{"compound": "BaTaO3", "space_group": "Pm-3m", "method": "LDA", "bulk modulus [GPa]": 211}
{"compound": "2H-AgGaO2", "space_group": "P63/mmc", "method": "PBE", "bulk modulus [GPa]": 136, "experiment": "AgGaO2 (3-layer polytype, R-3m): bulk modulus 169 GPa (powder, synchrotron XRD to 9.7 GPa)"}
{"compound": "ordered YCl1.5Br1.5", "space_group": "#6", "method": "PET-MAD-S 1.6 (machine-learned potential)", "bulk modulus [GPa]": 16}
{"compound": "tetragonal TiH2", "method": "r2SCAN", "bulk modulus [GPa]": 150, "experiment": "bulk modulus 142 GPa (powder, synchrotron X-ray diffraction to 90 GPa)"}
{"compound": "KNaGeF6", "space_group": "#216", "method": "PET-MAD-S 1.6+D3(BJ) (machine-learned potential)", "bulk modulus [GPa]": 42}
{"compound": "WMoO4", "space_group": "P-6m2", "method": "rev-vdW-DF2", "bulk modulus [GPa]": 105}
{"compound": "Ir2TlSi2", "space_group": "P-3m1", "method": "PET-OMat-S (machine-learned potential)", "bulk modulus [GPa]": 122}
{"compound": "Zn2CdHgS4", "space_group": "#111", "method": "Stillinger-Weber (force field)", "bulk modulus [GPa]": 76}
{"compound": "Pd4Co2Si3", "space_group": "#38", "method": "PET-OMat-S (machine-learned potential)", "bulk modulus [GPa]": 178}
{"compound": "B3NPAs", "space_group": "#156", "method": "PET-OMAD-S (machine-learned potential)", "bulk modulus [GPa]": 177}
{"compound": "TiNiSi", "space_group": "F-43m", "method": "PBE", "bulk modulus [GPa]": 156}
{"compound": "Pt2Co2GeSi3", "space_group": "Pm", "method": "PET-OMat-S (machine-learned potential)", "bulk modulus [GPa]": 171}
{"compound": "SnZnTe2", "space_group": "#8", "method": "PBE", "bulk modulus [GPa]": 34}
{"compound": "Cs2HgTe", "space_group": "Fm-3m", "method": "r2SCAN", "bulk modulus [GPa]": 13}
{"compound": "La2FeAlO6", "space_group": "#123", "method": "CHGNet 0.3.0 (machine-learned potential)", "bulk modulus [GPa]": 173}
{"compound": "Ba2ZrNbO6", "space_group": "#123", "method": "MACE-MPA-0 (machine-learned potential)", "bulk modulus [GPa]": 151}
{"compound": "Fe2CoNi", "space_group": "#51", "method": "SevenNet-l3i5 (machine-learned potential)", "bulk modulus [GPa]": 220}
{"compound": "FeCoPtNi", "space_group": "#47", "method": "EAM (force field)", "bulk modulus [GPa]": 185}
{"compound": "TaRuCoIn", "space_group": "#99", "method": "PET-OMat-S (machine-learned potential)", "bulk modulus [GPa]": 167}
{"compound": "rock-salt LaTe", "method": "PBEsol", "bulk modulus [GPa]": 62, "experiment": "bulk modulus 60.6 GPa"}
{"compound": "SrPbTi2O6", "space_group": "Pmm2", "method": "SevenNet-0 (machine-learned potential)", "remark": "doubtful: it relaxed to a cell whose proportions differ from the given one's by over 8%", "bulk modulus [GPa]": 55}
{"compound": "Pb3P2O8", "space_group": "#5", "method": "PET-OMat-S (machine-learned potential)", "bulk modulus [GPa]": 20, "experiment": "Pb3P2O8 (trigonal high-pressure phase, R-3m): bulk modulus 43.93 GPa (298 K, fit to data at 1.8-6 GPa, extrapolated to zero pressure, compression)"}
{"compound": "HgAs2O6", "space_group": "#162", "method": "MACE-MPA-0 (machine-learned potential)", "bulk modulus [GPa]": 130}
{"compound": "FeSi-type RuSi", "space_group": "#198", "method": "PET-OMat-S (machine-learned potential)", "bulk modulus [GPa]": 192}